Computed values

PET-OMAD-S (machine-learned potential) gives Sn4GeSeTe4 (R3m) a volume of 29.0 Å³ per atom.
SevenNet-l3i5 (machine-learned potential) predicts that ordered InP$_{0.2}$As$_{0.8}$ (I-4m2, No. 119) has a volume of 29.0 Å³ per atom.
PBE predicts that V$_2$CrTa$_3$C$_6$ (P-6, No. 174) has a volume of 11.0 Å³ per atom.
ADP (force field) gives Ta (Im-3m) a volume of 18.0 Å³ per atom. Experimentally, Ta (Im-3m) has a volume of 18.06 Å³/atom (diffraction).
PW91 predicts that Si$_2$GeC (P-4m2, No. 115) has a volume of 15.3 Å³ per atom.
GFN1-xTB (tight binding) predicts that ordered Sn$_{0.25}$Si$_{0.75}$ (P3m1, No. 156) has a volume of 24.1 Å³ per atom.
MACE-MPA-0+D3(BJ) (machine-learned potential) gives BaSrMn2O6 (P-6m2) (remark: not the ground state) a volume of 13.5 Å³ per atom.
PBE predicts that InAl$_2$Sb$_3$ (Imm2, No. 44) has a volume of 32.1 Å³ per atom.
MACE-MPA-0+D3(BJ) (machine-learned potential) predicts that LiO$_4$I (I4$_1$/a, No. 88) (remark: doubtful: it relaxed to a cell whose proportions differ from the given one's by over 8%) has a volume of 13.2 Å³ per atom. In experiments on LiO4I (P21/c), the volume is 14.40 Å³/atom (diffraction).
r²SCAN gives Cs3RbLi2In2Cl12 (R3m) a volume of 27.8 Å³ per atom.
r²SCAN gives ordered Mg$_{0.5}$Zn$_{0.5}$Se (R3m, No. 160) a volume of 24.5 Å³ per atom.
LDA predicts that ordered Sn$_{0.5}$Si$_{2.5}$C (Cm, No. 8) has a volume of 14.7 Å³ per atom.
PBEsol gives MoAl$_{12}$ (Im-3, No. 204) a volume of 16.5 Å³ per atom.
PBEsol predicts that B1 indium nitride has a volume of 12.8 Å³ per atom. In experiments on InN (P63mc), the volume is 15.39 Å³/atom (diffraction).
PBE+D3(BJ) predicts that indium monosulfide (InS) (R3m, No. 160) has a volume of 26.2 Å³ per atom. When InS (Pnnm) is measured, the volume is 23.29 Å³/atom (diffraction).
PW91 predicts that YPtBi (F-43m) has a volume of 25.6 Å³ per atom.
AM05 gives VZn3 (Pm-3m) a volume of 13.1 Å³ per atom. In the lab, it shows a volume of 14.24 Å³/atom (diffraction).
PBEsol gives Ti4Ni4SiGe3 (P-43m) a volume of 14.4 Å³ per atom.
PBE+D3(BJ) predicts that 1T-hafnium disulfide has a volume of 21.5 Å³ per atom.
PBEsol predicts that GST124 (GeSb$_2$Te$_4$) (R-3m, No. 166) has a volume of 28.8 Å³ per atom.
LDA predicts that InGaSeTe (P3m1) has a volume of 28.7 Å³ per atom.
LDA predicts that WSnS$_4$ (Pmma, No. 51) (remark: doubtful: it relaxed to a cell whose proportions differ from the given one's by over 8%) has a volume of 19.0 Å³ per atom.
PET-OMAD-S (machine-learned potential) predicts that Ta$_3$C$_2$P (R32, No. 155) has a volume of 12.8 Å³ per atom.
PBEsol gives TaV$_3$Zr$_4$C$_4$N$_4$ (P3m1, No. 156) a volume of 10.9 Å³ per atom.